With GGA-PBE, we obtain for a 2D form of vanadium(IV) sulfide (+1% biaxial strain in its plane) a maximum spin magnetic moment on a single atom of 0.919 Bohr magnetons, a strain energy per atom of 2.068 meV/atom and a mean in-plane stress (σ_xx + σ_yy)/2 (negative in compression) of 1.266 N/m.
Calculations on MgHgF4 (Cmmm, #65) (+1.6% biaxial strain in the (100) plane) with HSE06@PBE yield a calculated band-gap energy of 4.00 eV.
With revTPSS, we obtain for Ru2NiAg (R-3m, #166) (remark: doubtful: it includes the strain energy of another functional's geometry) an E_form of 0.37 eV per atom.
With MS2, we obtain for antifluorite disodium selenide (Fm-3m, #225) (-2% uniaxial strain along [001]) a cell volume per atom of 25.5 A^3/atom. As measured, unstrained Na2Se (Fm-3m) has a volume of 26.31 Å³/atom (diffraction).
Calculations on InGa2SbBi2 (P3m1) (+0.75% biaxial strain in the (0001) plane) with PET-OMAD-S (machine-learned potential) yield a cell volume per atom of 33.0 A^3/atom.
Calculations on K2SnCSiO7 (P2_1/m, #11) with GGA-PBEsol yield a cell volume per atom of 15.5 A^3/atom.
With GGA-PBE, we obtain for Sr2HfPbO6 (Amm2, #38) (on the lattice of Sr2HfTiO6) an effective mass of electrons of 0.29 mₑ.
With rev-vdW-DF2, we obtain for Zn2GeO3 (P3m1) a calculated direct gap E_g,dir of 1.059 eV.
With GGA-PBE, we obtain for a 2D form of germanium(II) selenide (+6% biaxial strain in its plane) a mean distance to the closest neighbouring atom of 2.523 Å, a height difference Δz between the highest and lowest atoms of 2.464 Å, a distance from selenium to the closest atom in its first coordination shell of 2.523 Å and a distance from selenium to the furthest atom in its first coordination sphere of 2.707 Å.
Calculations on YSc2InN4 (R-3m) (+1% biaxial strain in the (10-10) plane) with GGA-PBEsol yield a hole effective mass m_h* harmonically averaged over directions of 0.407 mₑ, a strain energy per atom of 2.874 meV/atom and an average in-plane stress (tensile positive) of 3.880 GPa.
With PBE+D3(BJ), we obtain for In6Ga2Se5S3 (Pm, #6) (-2.4% biaxial strain in the (001) plane, other dimensions held) a calculated band-gap energy of 0.93 eV.
With DFT-LDA, we obtain for WMoO6 (P2_1/m, #11) (P21/m order with 0% unlike pairs) (remark: doubtful: it includes the strain energy of another functional's geometry) an E_form of -2.27 eV per atom.
With WC, we obtain for La2CdSiO6 (P4/mmm, #123) (on the lattice of La2CoSiO6) (remark: doubtful) a near-Fermi-level density of states (DOS, window half-width ≈ 0.2 eV) of 0.103 states/eV per atom.
With r2SCAN meta-GGA, we obtain for PdVGeSi (Pm, #6) a near-Fermi-level density of states (DOS, window half-width ≈ 0.2 eV) of 0.555 states/eV per atom.
Calculations on Bh CoPt (P-6m2, #187) (at 4 GPa) with DFT-LDA yield a calculated band-gap energy of 0.00 eV. In experiments on CoPt (phase not stated) at ambient pressure, the band gap is 0 eV (metallic, no gap).
With r2SCAN meta-GGA, we obtain for marcasite-type ruthenium diphosphide (at 8 GPa) a calculated band-gap energy of 0.59 eV. In the lab, RuP2 (Pnnm) at ambient pressure shows an optical gap of 0.8 eV (single crystal, 298 K, contains 0.85 wt% Sn from flux, optical absorption edge).